## tetragonal CaNd3ON3 (space group P4/mmm, No. 123)
DFT-PBE results
formation energy per atom: -1.69 eV per atom

## hexagonal Zn2Pt3O8 (space group P6_3mc, No. 186)
DFT-r2SCAN results
formation energy per atom: -0.93 eV per atom

## tetragonal Tl2MgF4 (space group I4/mmm, No. 139)
DFT-r2SCAN results
calculated smallest valence-to-conduction band separation at the same k-point: 4.04 eV

## orthorhombic GaAlBr4 (space group Pnna, No. 52)
r2SCAN+D4 results
total magnetic moment per atom: 0.00 μ_B/atom

## Ga3Al (space group Pm-3m)
DFT-r2SCAN results
crystal density: 5.71 g/cc
ΔE vs. competing phases: 132 meV atom⁻¹
electronic density of states at the Fermi level N(EF): 0.45 per eV per atom

## hexagonal Ba2Cd2I (space group P6_3/mmc, No. 194)
r2SCAN+rVV10 results
formation energy per atom: -0.88 eV per atom

## Zr5Tl3Sb (space group P63/mcm)
a learned potential, quasi-harmonic to first order, on a structure that the potential relaxed and DFT didn't results
orientationally averaged coefficient of linear thermal expansion α at room temperature from a machine-learned interatomic potential: 11.4 ppm/K
MLIP-predicted mean CLTE, 300 K to 1000 K: 11.6 ppm/K
average Grüneisen parameter at room temperature from a machine-learning potential: 1.95
(∂P/∂T)_V at room temperature from a machine-learned interatomic potential: 3.51 MPa/K
αa(300 K) from a machine-learned interatomic potential: 11.1 ppm/K
αb (300 K, MLIP): 11.1 ppm/K

## Rb2Ga2As2O7 (space group P-3m1)
DFT-HSE06 results
calculated band gap Eg: 5.54 eV

## rhombohedral Tl2DyCuTe3 (space group R3m, No. 160)
DFT-r2SCAN results
remark: 4f moments left out
total magnetic moment per atom: 0.00 μ_B/atom

## cubic Ir2BeSi (space group Fm-3m, No. 225)
isotropic Eliashberg theory in PBEsol results
superconducting critical temperature Tc from the isotropic Eliashberg equations: 0.0 K

## monoclinic K2Mo2O7 (space group P2_1/c, No. 14)
r2SCAN+rVV10 results
volume per atom: 14.2 Å³/atom
lab value: K2Mo2O7 (P-1): volume = 15.79 Å³/atom (diffraction)

## orthorhombic Zn2NF (space group Pna2_1, No. 33)
DFT-HSE06 results
calculated smallest valence-to-conduction band separation at the same k-point: 2.52 eV

## NbRu3C (space group Pm-3m)
DFT-r2SCAN results
crystal density: 10.36 g/cc
ΔE vs. competing phases: 206 meV atom⁻¹
cohesive energy (E_coh): 6.64 eV per atom
electronic density of states at the Fermi level N(EF): 0.70 per eV per atom

## tetragonal YCu2Si2 (space group I4/mmm, No. 139), pair: Cu Si
PET-MAD scaled to r2SCAN, in a cluster expansion on structures that the potential relaxed and DFT didn't results
DFT-scaled disordering temperature from a machine-learning potential's cluster expansion: 3870 K
antisite concentration at 1000 K from a DFT-scaled cluster expansion of a machine-learned potential: 0.0 %
chemical ordering energy from a cluster expansion fitted to a machine-learning potential and rescaled to DFT: 251 meV atom⁻¹

## TiFeCoAl (space group P4/nmm)
DFT-r2SCAN results
crystal density: 6.58 g/cc
ΔE vs. competing phases: -10 meV atom⁻¹
cohesive energy (E_coh): 4.88 eV per atom
electronic density of states at the Fermi level N(EF): 0.07 per eV per atom

## monoclinic BaSe2 (space group C2/c, No. 15)
an independent-particle absorption spectrum (r2SCAN+rVV10, shifted to HSE06's gap) results
independent-particle electronic dielectric constant: 6.30
Δn(ω→0) in the IPA: 0.843
long-wavelength refractive index (IPA): 2.51
polarization anisotropy of the absorption onset: 0.21 eV
calculated absorption onset offset E_onset − Eg: 0.33 eV

## LaCl (space group R-3m)
r2SCAN+rVV10, from the Fermi surface results
average plasma frequency ωp: 1.01 eV

## orthorhombic CsInCl4 (space group Pnma, No. 62)
r2SCAN+rVV10 results
maximum phonon frequency ω_max at the Gamma point (no NAC): 354 cm⁻¹
dominant Raman peak position (120–400 cm⁻¹ window): 322 cm⁻¹
Raman efficiency of the most intense line between 120 and 400 cm⁻¹: 144.9 10⁻⁹ per cm and steradian
Raman efficiency summed over all non-longitudinal modes between 120 and 400 cm⁻¹: 317.8 10⁻⁹ per cm and steradian
integrated intensity of the strongest Raman peak between 120 and 400 cm⁻¹ relative to the whole spectrum: 25 %

## tetragonal Sc2MgGa2 (space group P4/mbm, No. 127)
DFT-r2SCAN results
planar-surface αs: 42 %
localised surface plasmon Q factor (−ε1/ε2) for 250 nm light: 0.05
reflectivity at 250 nm: 45 %
visible light transmittance of a film 10 nm thick: 34 %
polarised reflectance contrast ΔR at 250 nm: 1 points

## hexagonal NaI2F (space group P-6m2, No. 187)
DFT-r2SCAN results
static relative permittivity: 14.7

## hexagonal Sc2Mo2AlC2N (space group P6_3/mmc, No. 194)
DFT-r2SCAN results
volume per atom: 12.4 Å³/atom

## LiZnN (space group F-43m)
DFT-r2SCAN results
remark: or more
energy separation to the next conduction band at the CBM: 5.00 eV
minimum CB to CB+1 separation ΔE_min around the CBM: 5.00 eV

## orthorhombic CeRuC2 (space group Cmcm, No. 63)
DFT-r2SCAN results
total magnetic moment per atom: 0.00 μ_B/atom

## RhSbAs (space group P21/c)
DFT-r2SCAN results
volume per atom: 19.7 Å³/atom

## monoclinic AgSCN
DFT-HSE06 results
calculated band gap Eg: 3.46 eV
lab value: AgSCN (C2/c): band gap = 3.4 eV (powder, nanostructure, diffuse reflectance)

## tetragonal Zr2TiPt (space group P4_2/mmc, No. 131)
DFT-r2SCAN results
formation energy per atom: -0.58 eV per atom

## NbOBr3 (space group P-421m)
r2SCAN+D4 results
total magnetic moment per atom: 0.00 μ_B/atom

## monoclinic KSCN (space group Pm, No. 6)
DFT-r2SCAN results
total magnetic moment per atom: 0.00 μ_B/atom

## monoclinic RuRhAs2 (space group P2_1/m, No. 11)
DFT-r2SCAN results
crystal density: 9.51 g/cc
ΔE vs. competing phases: -1 meV atom⁻¹
cohesive energy (E_coh): 4.82 eV per atom
electronic density of states at the Fermi level N(EF): 0.21 per eV per atom

## CaPd2As2 (space group I4/mmm)
isotropic Eliashberg theory in PBEsol results
superconducting critical temperature Tc from the isotropic Eliashberg equations: 1.1 K
lab value: superconducting temperature = 1.27 K (ThCr2Si2 type, collapsed tetragonal)

## rhombohedral Li2CoScO4 (space group R-3m, No. 166)
r2SCAN+rVV10 results
total magnetic moment per atom: 0.00 μ_B/atom

## gamma-LiBO2
DFT-r2SCAN results
crystal density: 2.89 g/cc
lab value: LiBO2 (P21/c): density = 2.18 g/cm³